Calculated properties

Crystal & Symmetry & Theory & Result & lab value \\
\hline
Cu$_2$WO$_4$ & Imm2 & HSE06 & V/N 12.7 Å³ per atom & Cu2WO4 (P1): volume = 12.58 Å³/atom (diffraction) \\
CaMnTeO6 & P312 & r²SCAN+U & theoretical electronic band gap 2.95 eV & - \\
PdAuPb & Pnma & r²SCAN & ΔE$_f$ -0.12 eV per atom & - \\
Pb$_3$O$_2$(TeO$_3$) & Cmc2$_1$ & PBE & crystal density 7.19 g/cm³; cohesive energy 4.09 eV per atom & Pb3O2(TeO3) (cubic): density = 6.48 g/cm³ (powder) \\